Compound & Symmetry & Case & Theory & Volume [Å³/atom] & measured \\
\hline
Ta$_{3}$W$_{2}$Ru & Cmm2 & - & optB88-vdW & 17 & - \\
hexagonal HfB$_{2}$ & - & uniaxially strained by +1% along [1$\bar{1}$00] & PET-OMAD-S (machine-learned potential) & 10 & unstrained HfB2 (P6/mmm): volume = 9.90 Å³/atom (diffraction) \\